orthorhombic PdNi6In5 (Imm2, orthorhombic), under biaxial strain of -1% in the (001) plane by PBEsol -> atomic volume 16.1 A^3/atom
rhombohedral GaBP2 (R3m, rhombohedral), under biaxial strain of -3% in the (0001) plane by LAK -> strain energy per atom 24.75 meV atom⁻¹, average in-plane stress (tensile positive) -8.303 GPa
hexagonal WMoSe2Te2 (P-6m2, hexagonal), under biaxial strain of +1.2% in the (0001) plane by r2SCAN+rVV10 -> electron effective mass 0.65 m₀
GeS (F-43m) by rev-vdW-DF2 -> ρ_calc 3.131 g/cc, avg. NN distance r_NN 2.622 Å, length of lattice vector a 6.056 Å, d_min(Ge–any atom) 2.622 Å [measured: GeS (amorphous): density = 3.31 g/cm³ (red-brown form, specific gravity)]
monoclinic ordered Cd0.75Zn0.25Se (Pm, monoclinic) by PBEsol -> length of lattice vector a 6.914 Å, b-axis length 4.212 Å, c 7.330 Å, ρ_calc 5.589 g/cc, avg. NN distance r_NN 2.541 Å, angle between the a and c axes of the conventional cell 90.06 °
TaTiWMo (Pmmn), +1.5% uniaxial strain along [100] by EAM (force field) -> strain energy per atom 2.295 meV atom⁻¹, axial stress under uniaxial loading (tensile positive) 2.902 GPa
monoclinic CoPtPdNi (Pm, monoclinic), under biaxial strain of -1% in the (001) plane by PBE -> near-Fermi-level density of states (DOS, window half-width ≈ 0.2 eV) 1.208 states/eV per atom, spin polarisation near the Fermi level -66.60 %, maximum spin magnetic moment on a single atom 1.896 μ_B
HfMoO5 (Pm), +1.5% biaxial strain in the (001) plane, other dimensions held by PW91 (remark: doubtful) -> electron effective mass 1.24 m₀
trigonal calcium nitride fluoride (P-3m1, trigonal) by LDA (remark: doubtful) -> hole conductivity effective mass (directional harmonic mean) 4.044 m₀
orthorhombic ZrNb3Si4 (Pmm2, orthorhombic) by MACE-MPA-0 (machine-learned potential) -> atomic volume 16.3 A^3/atom
rhombohedral La2ScFeO6 (R-3, rhombohedral), under 10 GPa by mBJ -> calculated energy gap 0.00 eV
orthorhombic tridymite (silicon(IV) oxide) (C2221, orthorhombic) by rigid-ion Morse (force field) -> atomic volume 15.2 A^3/atom [measured: volume = 15.08 Å³/atom (diffraction)]
monoclinic ordered MoSe0.25Te1.75 (Pm, monoclinic) by WC -> hole conductivity effective mass (directional harmonic mean) 2.039 m₀
monoclinic ordered WS1.25Te0.75 (Pm, monoclinic), under 1 GPa by SevenNet-0+D3(BJ) (machine-learned potential) -> atomic volume 19.7 A^3/atom
WMoO4 (Cm), at 4.5 GPa by PBE+D3(BJ) -> lowest optical-branch frequency at the BZ center (negative for an imaginary mode) 191.7 1/cm, average high-frequency dielectric constant 9.836, n_∞ (orientational average) 3.136
cubic BaSrHf2O6 (Fm-3m, cubic), under biaxial strain of -1.2% in the (001) plane by MACE-MPA-0+D3(BJ) (machine-learned potential) -> atomic volume 14.1 A^3/atom